ZrTi₇N₈ (space group P2/m); MACE-MPA-0 (machine-learned potential); shear modulus (Hill average): 151.1 GPa; Young's modulus (Hill average): 376.7 GPa
Ba3SiSe (space group P3m1); PBE (remark: doubtful); lattice constant c: 8.624 Å; mean distance from the Ba site to its 10 nearest neighbours: 3.697 Å
CuAgTa₂O₆ (space group R32); PBE+U; theoretical smallest direct gap: 1.476 eV
YFeS₃ (space group Pm-3m); r2SCAN; magnetic moment: 0.61 μB per atom
Gd₃InN (space group Pm-3m); PBE; lattice constant a: 4.886 Å; density: 8.551 g/cm³; mean distance to the nearest neighbour: 2.645 Å; vs experiment: a = 4.863 Å (cubic)
CuLi₂Sb (space group Fm-3m), lattice fixed to that of NaLi₂Sb; SCAN; theoretical band gap: 0.00 eV
lithium carbonate (Li₂CO₃) (space group C2/m); SevenNet-l3i5+D3(BJ) (machine-learned potential); formation energy: -1.88 eV per atom; vs experiment: Li2CO3 (C2/c): formation enthalpy = -1200 kJ/mol, or -2.1 eV/atom (thermochemical compilation)
beta-tin nitride; PBEsol; density: 5.900 g/cm³; mean distance to the nearest neighbour: 2.029 Å; lattice constant a: 8.832 Å; lattice constant c: 3.435 Å; mean distance from the Sn site to its 4 nearest neighbours: 2.040 Å; vs experiment: Sn3N4 (γ, spinel, Fd-3m): density = 7.42 g/cm³
GeSb₂Se₂Te₂ (space group I-4m2); PBE+SOC (remark: doubtful: it includes the strain energy of another functional's geometry); formation energy: -0.05 eV per atom
Ta₃W₂C₅ (space group C2/m); PBEsol; density of states within about 0.2 eV of the Fermi level: 0.383 states/eV per atom
Mg₂ZrSiO₆ (space group R3); r²SCAN+rVV10; volume: 9.8 Å³ per atom
CuZn₄O₅ (space group R3m); PBEsol; volume: 11.7 Å³ per atom
BaSrHf₂O₆ (space group P4/mmm), strained +3.6% in shear between [110] and [001]; HSE06@PBE; theoretical band gap: 5.25 eV
Ta4NbC5 (space group R-3m); r²SCAN+rVV10 (remark: doubtful: it includes the strain energy of another functional's geometry); formation energy: -0.71 eV per atom
TaNb3Se8 (space group C2/m), at 5 GPa; PBEsol; volume: 20.1 Å³ per atom
MgZnO₂ (space group P3m1), +3% (0001) biaxial strain; HSE06 (remark: doubtful: it includes the strain energy of another functional's geometry); energy relative to the unstrained cell: 21.41 meV/atom